Computed values

When huntite-type GdFe3(BO3)4 is calculated with vdW-DF2, the unit cell dimension a is 9.749 Å and the c lattice constant is 7.817 Å. Experimentally, it has a = 9.52, c = 7.544 Å (trigonal huntite type, single crystal, 293 K, hexagonal setting, single-crystal X-ray diffraction).
When MnPt [P4/mmm] is calculated with PBE0, the average volume per atom is 15.1 Å³/atom. In experiments on it, the volume is 14.66 Å³/atom (diffraction).
When tetragonal CsPb2Br5 is calculated with PBEsol, Reuss's bound, as under hydrostatic pressure, the bulk modulus B0 is 13 GPa. In the lab, it shows a bulk modulus of 11.5 GPa (tetragonal layered, high-pressure diffraction).
When La5Ge3 [P63/mcm] is calculated with PET-OMATPES (a learned potential that was trained on r²SCAN), at its own relaxed structure and not DFT's, the average volume per atom is 30.6 Å³/atom.
When Ta2AlC MAX phase [P63/mmc] is calculated with r²SCAN+rVV10, the C33 is 355 GPa, the C44 is 165 GPa and the C66 is 114 GPa.
When chalcopyrite AgGaSe2 [I-42d] is calculated with r²SCANh, the calculated minimum direct band gap is 1.45 eV. When it is measured, the band gap is 1.83 eV (chalcopyrite, 300 K).
When Ca4LaO(BO3)3 [Cm] is calculated with RPBE, the E_f is -2.83 eV/atom.
We ran DFT-LDA on chalcopyrite CuGaS2 and found that its bulk modulus B0 is 96 GPa. In experiments on it, the bulk modulus is 96 GPa.
We ran PBE+U on NaVSi2O6 pyroxene and found that its rigidity modulus μ of the isotropic aggregate is 67.2 GPa, its effective isotropic Young modulus Y is 168 GPa, its Poisson's ratio (polycrystalline average) is 0.252, its C11 is 201 GPa, its C12 is 84.1 GPa and its C13 is 48.7 GPa.
When dolomite CaMg(CO3)2 [R-3] is calculated with HSE06+D3, the bulk modulus B0 is 101 GPa. In experiments on it, the bulk modulus is 94.9 GPa (dolomite, isotropic polycrystal average).
We ran revTPSS on InNbO4 [P2/c] and found that its unit cell dimension a is 4.885 Å, its length of lattice vector b is 5.809 Å, its c lattice constant is 5.163 Å and its crystallographic angle β is 91.07 °. Experiment gives InNbO4 (P2/c) a = 4.843, b = 5.771, c = 5.149 Å (powder X-ray diffraction at ambient conditions, on the paper's own axes).
We ran r²SCAN0 on 1T-ZrS2 [P-3m1] (on the r2SCAN+rVV10 structure) and found that its calculated minimum direct band gap is 3.30 eV.